1. La2SnO2S3 (Pnma), at 300 K: r2SCAN meta-GGA phonon thermal conductivity 2.0 W m⁻¹ K⁻¹, k<sub>L</sub> (no isotope scattering) 2.1 W m⁻¹ K⁻¹, κ<sub>L</sub> at 100 nm grain size 1.6 W m⁻¹ K⁻¹, lattice component of thermal diffusivity 1.1 mm²/s, heat capacity at constant volume (C<sub>v</sub>) 1.78 MJ/(m³ K), C<sub>v</sub>-weighted anharmonic phonon linewidth as % of frequency 4.5
2. TiMnCa<sub>2</sub>O<sub>6</sub> (P2<sub>1</sub>/c, No. 14), absolute temperature 600 K: r²SCAN+U κ<sub>L</sub> along a 3.9 W m⁻¹ K⁻¹, κ<sub>L</sub> along b 3.8 W m⁻¹ K⁻¹, phonon thermal conductivity parallel to c 4.0 W m⁻¹ K⁻¹
3. Y<sub>3</sub>Sb<sub>5</sub>O<sub>12</sub> (I-43m, No. 217), absolute temperature 300 K: r2SCAN meta-GGA phonon thermal conductivity 1.7 W m⁻¹ K⁻¹, k<sub>L</sub> (no isotope scattering) 1.8 W m⁻¹ K⁻¹, κ<sub>L</sub> at 100 nm grain size 1.3 W m⁻¹ K⁻¹, lattice component of thermal diffusivity 0.78 mm²/s, heat capacity at constant volume (C<sub>v</sub>) 2.13 MJ/(m³ K), C<sub>v</sub>-weighted anharmonic phonon linewidth as % of frequency 4.4
4. zircon dysprosium vanadate, absolute temperature 300 K: r2SCAN meta-GGA κ<sub>L</sub> along a 7.7 W m⁻¹ K⁻¹, κ<sub>L</sub> along b 7.7 W m⁻¹ K⁻¹, phonon thermal conductivity parallel to c 9.6 W m⁻¹ K⁻¹
5. PtLaSbO<sub>6</sub> (P312, No. 149), absolute temperature 300 K: r2SCAN meta-GGA phonon thermal conductivity 8.8 W m⁻¹ K⁻¹, k<sub>L</sub> (no isotope scattering) 8.8 W m⁻¹ K⁻¹, κ<sub>L</sub> at 100 nm grain size 5.8 W m⁻¹ K⁻¹, lattice component of thermal diffusivity 3.9 mm²/s, heat capacity at constant volume (C<sub>v</sub>) 2.24 MJ/(m³ K), C<sub>v</sub>-weighted anharmonic phonon linewidth as % of frequency 0.85
6. CoZnTeO<sub>6</sub> (P-31c, No. 163), absolute temperature 300 K: r²SCAN+U κ<sub>L</sub> along a 7.2 W m⁻¹ K⁻¹, κ<sub>L</sub> along b 7.2 W m⁻¹ K⁻¹, phonon thermal conductivity parallel to c 4.3 W m⁻¹ K⁻¹
7. In<sub>3</sub>TlS<sub>5</sub> (C2/m, No. 12), absolute temperature 300 K: r2SCAN meta-GGA phonon thermal conductivity 0.73 W m⁻¹ K⁻¹, k<sub>L</sub> (no isotope scattering) 0.73 W m⁻¹ K⁻¹, κ<sub>L</sub> at 100 nm grain size 0.68 W m⁻¹ K⁻¹, lattice component of thermal diffusivity 0.46 mm²/s, heat capacity at constant volume (C<sub>v</sub>) 1.59 MJ/(m³ K), C<sub>v</sub>-weighted anharmonic phonon linewidth as % of frequency 5.9
8. Ni2GaSeS2 (P1), at 300 K: r2SCAN meta-GGA κ<sub>L</sub> along a 3.7 W m⁻¹ K⁻¹, κ<sub>L</sub> along b 3.6 W m⁻¹ K⁻¹, phonon thermal conductivity parallel to c 3.5 W m⁻¹ K⁻¹
9. zinc telluride (P6<sub>4</sub>22, No. 181), absolute temperature 300 K: r²SCAN+rVV10 κ<sub>L</sub> along a 4.1 W m⁻¹ K⁻¹, κ<sub>L</sub> along b 4.1 W m⁻¹ K⁻¹, phonon thermal conductivity parallel to c 4.7 W m⁻¹ K⁻¹; vs measured: ZnTe (F-43m): thermal conductivity 18 W/(m K) (300 K); ZnTe (cubic, F-43m): thermal conductivity 0.18 W/(cm K) (300 K)
10. CuO<sub>2</sub>F (C222<sub>1</sub>, No. 20), absolute temperature 300 K: r²SCAN+rVV10 phonon thermal conductivity 9.3 W m⁻¹ K⁻¹, k<sub>L</sub> (no isotope scattering) 9.4 W m⁻¹ K⁻¹, κ<sub>L</sub> at 100 nm grain size 7.0 W m⁻¹ K⁻¹, lattice component of thermal diffusivity 3.0 mm²/s, heat capacity at constant volume (C<sub>v</sub>) 3.07 MJ/(m³ K), C<sub>v</sub>-weighted anharmonic phonon linewidth as % of frequency 1.7
11. Dy4B6O15 (C2/c), at 600 K: r2SCAN meta-GGA phonon thermal conductivity 2.7 W m⁻¹ K⁻¹, k<sub>L</sub> (no isotope scattering) 2.7 W m⁻¹ K⁻¹, κ<sub>L</sub> at 100 nm grain size 2.4 W m⁻¹ K⁻¹, lattice component of thermal diffusivity 0.73 mm²/s, heat capacity at constant volume (C<sub>v</sub>) 3.66 MJ/(m³ K), C<sub>v</sub>-weighted anharmonic phonon linewidth as % of frequency 3.3
12. ordered Ga<sub>0.25</sub>Al<sub>0.75</sub>Sb (P-43m, No. 215), absolute temperature 600 K: r²SCAN+rVV10 phonon thermal conductivity 17 W m⁻¹ K⁻¹, k<sub>L</sub> (no isotope scattering) 18 W m⁻¹ K⁻¹, κ<sub>L</sub> at 100 nm grain size 6.3 W m⁻¹ K⁻¹, lattice component of thermal diffusivity 12 mm²/s, heat capacity at constant volume (C<sub>v</sub>) 1.40 MJ/(m³ K), C<sub>v</sub>-weighted anharmonic phonon linewidth as % of frequency 0.97
13. NiZrTeO6 (P-31c), at 600 K: r²SCAN+U κ<sub>L</sub> along a 2.5 W m⁻¹ K⁻¹, κ<sub>L</sub> along b 2.5 W m⁻¹ K⁻¹, phonon thermal conductivity parallel to c 2.2 W m⁻¹ K⁻¹
14. Y<sub>6</sub>SeO<sub>12</sub> (R-3, No. 148), absolute temperature 300 K: r2SCAN meta-GGA κ<sub>L</sub> along a 5.3 W m⁻¹ K⁻¹, κ<sub>L</sub> along b 5.3 W m⁻¹ K⁻¹, phonon thermal conductivity parallel to c 6.8 W m⁻¹ K⁻¹
15. baddeleyite-type titanium dioxide (P2<sub>1</sub>/c, No. 14), absolute temperature 300 K: r2SCAN meta-GGA phonon thermal conductivity 9.3 W m⁻¹ K⁻¹, k<sub>L</sub> (no isotope scattering) 9.4 W m⁻¹ K⁻¹, κ<sub>L</sub> at 100 nm grain size 7.6 W m⁻¹ K⁻¹, lattice component of thermal diffusivity 3.0 mm²/s, heat capacity at constant volume (C<sub>v</sub>) 3.07 MJ/(m³ K), C<sub>v</sub>-weighted anharmonic phonon linewidth as % of frequency 1.8; vs measured: TiO2 (phase not stated): thermal conductivity 8.8 W/(m K)
16. CdSiAsP (Cc, No. 9), absolute temperature 600 K: r2SCAN meta-GGA κ<sub>L</sub> along a 4.7 W m⁻¹ K⁻¹, κ<sub>L</sub> along b 3.8 W m⁻¹ K⁻¹, phonon thermal conductivity parallel to c 4.6 W m⁻¹ K⁻¹
17. BeCdS<sub>2</sub> (Pna2<sub>1</sub>, No. 33), absolute temperature 600 K: r2SCAN meta-GGA phonon thermal conductivity 3.3 W m⁻¹ K⁻¹, k<sub>L</sub> (no isotope scattering) 3.3 W m⁻¹ K⁻¹, κ<sub>L</sub> at 100 nm grain size 1.9 W m⁻¹ K⁻¹, lattice component of thermal diffusivity 1.6 mm²/s, heat capacity at constant volume (C<sub>v</sub>) 2.07 MJ/(m³ K), C<sub>v</sub>-weighted anharmonic phonon linewidth as % of frequency 2.8
18. Zn<sub>2</sub>K<sub>2</sub>RbF<sub>7</sub> (I4/mmm, No. 139), absolute temperature 300 K: r2SCAN meta-GGA κ<sub>L</sub> along a 2.4 W m⁻¹ K⁻¹, κ<sub>L</sub> along b 2.4 W m⁻¹ K⁻¹, phonon thermal conductivity parallel to c 1.4 W m⁻¹ K⁻¹
19. MgSrAsF (P4/nmm, No. 129), absolute temperature 300 K: r2SCAN meta-GGA phonon thermal conductivity 5.4 W m⁻¹ K⁻¹, k<sub>L</sub> (no isotope scattering) 5.5 W m⁻¹ K⁻¹, κ<sub>L</sub> at 100 nm grain size 3.9 W m⁻¹ K⁻¹, lattice component of thermal diffusivity 2.9 mm²/s, heat capacity at constant volume (C<sub>v</sub>) 1.84 MJ/(m³ K), C<sub>v</sub>-weighted anharmonic phonon linewidth as % of frequency 1.7
20. double perovskite strontium yttrium tantalate, absolute temperature 300 K: r2SCAN meta-GGA phonon thermal conductivity 3.1 W m⁻¹ K⁻¹, k<sub>L</sub> (no isotope scattering) 3.1 W m⁻¹ K⁻¹, κ<sub>L</sub> at 100 nm grain size 2.4 W m⁻¹ K⁻¹, lattice component of thermal diffusivity 1.3 mm²/s, heat capacity at constant volume (C<sub>v</sub>) 2.41 MJ/(m³ K), C<sub>v</sub>-weighted anharmonic phonon linewidth as % of frequency 3.1
21. Mg3N2 (P63/mmc), at 600 K: r2SCAN meta-GGA κ<sub>L</sub> along a 5.0 W m⁻¹ K⁻¹, κ<sub>L</sub> along b 5.0 W m⁻¹ K⁻¹, phonon thermal conductivity parallel to c 7.1 W m⁻¹ K⁻¹
22. YOS (Cmce), at 600 K: r2SCAN meta-GGA phonon thermal conductivity 3.4 W m⁻¹ K⁻¹, k<sub>L</sub> (no isotope scattering) 3.4 W m⁻¹ K⁻¹, κ<sub>L</sub> at 100 nm grain size 3.0 W m⁻¹ K⁻¹, lattice component of thermal diffusivity 1.4 mm²/s, heat capacity at constant volume (C<sub>v</sub>) 2.38 MJ/(m³ K), C<sub>v</sub>-weighted anharmonic phonon linewidth as % of frequency 4.2
23. CaLaNS (R3m), at 600 K: r2SCAN meta-GGA phonon thermal conductivity 2.5 W m⁻¹ K⁻¹, k<sub>L</sub> (no isotope scattering) 2.5 W m⁻¹ K⁻¹, κ<sub>L</sub> at 100 nm grain size 2.0 W m⁻¹ K⁻¹, lattice component of thermal diffusivity 1.3 mm²/s, heat capacity at constant volume (C<sub>v</sub>) 1.94 MJ/(m³ K), C<sub>v</sub>-weighted anharmonic phonon linewidth as % of frequency 5.1
24. orthorhombic calcium bromide, absolute temperature 300 K: r²SCAN+rVV10 phonon thermal conductivity 1.6 W m⁻¹ K⁻¹, k<sub>L</sub> (no isotope scattering) 1.6 W m⁻¹ K⁻¹, κ<sub>L</sub> at 100 nm grain size 1.3 W m⁻¹ K⁻¹, lattice component of thermal diffusivity 1.2 mm²/s, heat capacity at constant volume (C<sub>v</sub>) 1.25 MJ/(m³ K), C<sub>v</sub>-weighted anharmonic phonon linewidth as % of frequency 3.1